{"compound": "Co2PdNi", "space_group": "R-3m", "method": "DFT-PBEsol", "theoretical band-gap energy [eV]": 0.00}
{"compound": "AlSb", "system": "(110)-oriented surface, 13.2 Å thick film", "method": "DFT-PBE", "theoretical band-gap energy [eV]": 0.70, "expt.": "bulk AlSb (sphalerite, F-43m): band gap = 1.58 eV (300 K, indirect)"}
{"compound": "Hf2GeSiO8", "space_group": "C2/m, No. 12", "method": "PBE0@PBE", "theoretical band-gap energy [eV]": 4.21}
{"compound": "Li2TaNbO6", "space_group": "R3", "method": "PBE0@PBE", "theoretical band-gap energy [eV]": 6.78}
{"compound": "In2TeSe", "space_group": "R3m, No. 160", "system": "2D slab, 1-layer slab", "method": "PBE+D3", "theoretical band-gap energy [eV]": 1.19}
{"compound": "Sb4S3Se3", "space_group": "P2/m, No. 10", "system": "2D slab, 1-layer slab", "method": "r2SCAN+D3(BJ)", "theoretical band-gap energy [eV]": 0.73, "expt.": "Sb4S3Se3 (alloy, Pnma): band gap = 1.33 eV (nanostructure, optical absorption)"}
{"compound": "wurtzite MgO", "method": "DFT (LDA)", "theoretical band-gap energy [eV]": 3.39, "expt.": "MgO (rock-salt, Fm-3m): band gap = 8.0 eV (approximate value)"}
{"compound": "LuBi", "system": "(001) slab, with a thickness of about 12 Å", "method": "DFT-PBEsol", "theoretical band-gap energy [eV]": 0.00}
{"compound": "B1 PbTe", "method": "WC", "theoretical band-gap energy [eV]": 0.73, "expt.": "band gap = 0.31 eV (cubic, 298 K)"}
{"compound": "rock salt SnTe", "method": "HSEsol", "theoretical band-gap energy [eV]": 0.24, "expt.": "band gap = 0.2 eV"}
{"compound": "VW", "space_group": "Cmmm", "system": "(010) surface, 11.0 Å film", "method": "DFT (LDA)", "theoretical band-gap energy [eV]": 0.00}
{"compound": "CsTlI2", "space_group": "P-3m1, No. 164", "system": "(10-10)-oriented surface, 18.0 Å thick film", "method": "DFT-PBE", "theoretical band-gap energy [eV]": 2.86}
{"compound": "HfZr2N3", "space_group": "P-3m1", "system": "(10-10) surface, 5.5 Å film", "method": "DFT (LDA)", "theoretical band-gap energy [eV]": 0.00}
{"compound": "Ge2SiN4", "space_group": "Cc, No. 9", "method": "PBEsol+D3", "theoretical band-gap energy [eV]": 2.27}
{"compound": "MoCo2B4", "system": "(001) slab, approximately 12 Å thick, with Mn on the outermost Co sites", "method": "DFT (LDA)", "theoretical band-gap energy [eV]": 0.00}
{"compound": "K2NaTaNb2O9", "space_group": "Pm, No. 6", "method": "HSE06@PBE", "theoretical band-gap energy [eV]": 3.92}